First-principles data

crystal  space group  case  measured  functional  result
M'-LuTaO4  P2/c  at 600 K  -  r2SCAN  phonon thermal conductivity 2.7 W/m-K; isotopically pure lattice thermal conductivity 2.7 W/m-K; lattice thermal conductivity at a crystallite size of 100 nm 2.4 W/m-K; phonon thermal diffusivity D_ph 0.83 mm²/s; heat capacity at constant volume (C_v) 3.21 MJ/(m³ K); heat-capacity-weighted anharmonic linewidth-to-frequency ratio in percent 5.0
tellurium tetrafluoride  P212121, No. 19  holes  -  r2SCAN + spin-orbit coupling  thermopower S with 1e+18 carriers/cm³ at 300 K 655 uV/K; thermopower S with 1e+19 carriers/cm³ at 300 K 457 uV/K; thermopower S with 1e+20 carriers/cm³ at 300 K 265 uV/K; thermopower S with 1e+21 carriers/cm³ at 300 K 104 uV/K
Ca3Rh(CN)3  P63/m, No. 176  holes  -  HSE06 + spin-orbit coupling  thermopower S with 1e+18 carriers/cm³ at 300 K 753 uV/K; thermopower S with 1e+19 carriers/cm³ at 300 K 555 uV/K; thermopower S with 1e+20 carriers/cm³ at 300 K 356 uV/K; thermopower S with 1e+21 carriers/cm³ at 300 K 157 uV/K
Ti2AlC MAX phase  P63/mmc, No. 194  -  linear thermal expansion coefficient 8.2 10⁻⁶/K (polycrystal, 298 to 1573 K, dilatometry)  r2SCAN  direction-averaged coefficient of linear thermal expansion (CLTE) at 300 K 6.8 ppm/K; average linear CTE (300–1000 K) 7.9 ppm/K; mean linear CTE at 300 K (full QHA) 7.0 ppm/K; thermodynamic Gruneisen parameter (300 K) 1.25; thermal pressure coefficient at 300 K 2.9 MPa/K; volumetric expansion from zero-point vibrations relative to the static lattice 0.61 % of volume
Pb2Se5  P1, No. 1  -  -  HSE06 + spin-orbit coupling  intrinsic charge-carrier density (n_i, 300 K) 1.4e+14 per cm³; intrinsic charge-carrier density (n_i, 600 K) 1.8e+17 per cm³; intrinsic charge-carrier density (n_i, 900 K) 2.8e+18 per cm³
Zn3Fe8GaO16  Pm, No. 6  -  -  r2SCAN+U  first moment of the normalized phonon density of states 349 cm^-1; Debye temperature θ_D from the average phonon frequency 670 K; largest gap in the phonon spectrum 0 cm^-1; zero-point vibrational energy 65.0 meV atom⁻¹; isochoric specific heat capacity (298 K) 0.560 J/(g K)
sodium indate  R-3m, No. 166  -  -  r2SCAN  isochoric specific heat capacity (298 K) 0.489 J/(g K)
LaAuOTe  Cmme, No. 67  -  -  r2SCAN  isochoric specific heat capacity (298 K) 0.194 J/(g K)
LaScSe3  Pnma  at 600 K  -  r2SCAN+rVV10  phonon thermal conductivity 0.92 W/m-K; isotopically pure lattice thermal conductivity 0.92 W/m-K; lattice thermal conductivity at a crystallite size of 100 nm 0.85 W/m-K; phonon thermal diffusivity D_ph 0.55 mm²/s; heat capacity at constant volume (C_v) 1.68 MJ/(m³ K); heat-capacity-weighted anharmonic linewidth-to-frequency ratio in percent 4.0
AlGeO3  P-31m, No. 162  holes  -  HSE06 + spin-orbit coupling  maximum S²σ/τ at 300 K 6.5 ×10¹⁰ W/(m K² s); maximum S²σ/τ at 600 K 24 ×10¹⁰ W/(m K² s); maximum S²σ/τ at 900 K 45 ×10¹⁰ W/(m K² s)
NaZnAs  P4/nmm, No. 129  at 300 kelvin  -  r2SCAN  phonon thermal conductivity in the a direction inside one 100 nm grain 2.6 W/m-K; b-axis lattice thermal conductivity of a single 100 nm grain 2.6 W/m-K; single-grain lattice thermal conductivity κ_l (c axis, 100 nm grain) 1.3 W/m-K
RbAg3Se2  C2/m, No. 12  -  -  r2SCAN  isochoric specific heat capacity (298 K) 0.259 J/(g K)